Simulation summary

Crystal & Space group & Case & expt. & Functional & Remark & Result \\
\hline
NbAg7 & #229 & - & - & DFT (PBE) & doubtful: the cell is unstable against strain in DFT & stiffness matrix element C11 83.32 GPa; stiffness matrix element C12 104.2 GPa; stiffness matrix element C44 23.57 GPa \\
ordered In0.25Ga0.75As & #115 & constrained to the InGa3P4 lattice & - & DFT (PBEsol) & doubtful & average high-frequency dielectric constant 13.13; long-wavelength index of refraction (isotropic average) 3.624 \\
C & - & 2D sheet, biaxial strain ε∥ = -0.5% & - & LCBOP (force field) & - & strain energy per atom 1.687 meV atom⁻¹; avg. in-plane σ2D (tension > 0) -2.096 N/m \\
BaSnGe3O9 & #188 & - & volume 15.04 Å³/atom (diffraction) & rigid-ion Morse (force field) & - & volume 16.0 Å3/atom \\
Pb3CdTe4 & #74 & - & - & r2SCAN meta-GGA & - & calculated density 7.753 g/cm3; average nearest-neighbour interatomic distance 3.098 Å; lattice constant a 6.468 Å; b-axis length 6.477 Å; cell length c 25.45 Å \\
Ca2SnO4 & #55 & ε = -1.5% along [001], all other strain components zero & - & rigid-ion Morse (force field) & - & frequency of the lowest Γ-point optical mode (negative values denote imaginary frequencies) 95.06 cm^-1 \\
Ba2RuSnO6 & C2/m & on the lattice of Sr2RuSnO6 & - & DFT (PBE) & - & DOS near EF (about ±0.2 eV) 0.414 states/eV per atom; spin polarisation in the vicinity of the Fermi level -95.26 %; largest local spin magnetic moment μ_spin 1.457 Bohr magnetons \\
BiSbTe3 & - & 2D sheet, biaxial strain ε∥ = +1.5% & - & WC & - & hole effective mass mh* harmonically averaged over directions 0.636 m₀ \\
CoPS3 & C2 & - & CoPS3 (monoclinic layered, C2/m): ordered moment 3.36 μB (single crystal, for Co, 4 K, single-crystal neutron diffraction) & DFT-LDA & not the ground state; doubtful & largest local spin magnetic moment μ_spin 0.000 Bohr magnetons \\
FeMoAs2 & Pmn21 & -4.5% biaxial strain in the (100) plane & - & DFT (PBE) & - & magnetic moment per atom 0.49 μB/atom \\
AgNiCu2 & P4mm & - & - & EAM (force field) & - & bulk elastic modulus 113 GPa \\
Co5Cu3 & P-6m2 & - & - & PW91 & - & DOS near EF (about ±0.2 eV) 0.800 states/eV per atom; spin polarisation in the vicinity of the Fermi level -60.43 %; largest local spin magnetic moment μ_spin 1.653 Bohr magnetons \\